Computed values

[MACE-MPA-0 (machine-learned potential)] AlB2-type CaSi₂, under 10 GPa (remark: without LO-TO splitting): highest phonon wavenumber at q = 0 (without LO–TO splitting) = 458 cm-1 [measured: CaSi2 (layered Zintl phase, R-3m) at ambient pressure: highest zone-centre phonon = 415 cm⁻¹ (powder, Raman spectroscopy)]
[DFT-PBEsol] CuNb₆Ni₂Pt₃ (No. 12): frequency of the lowest Γ-point optical mode (negative values denote imaginary frequencies) = 86.35 cm-1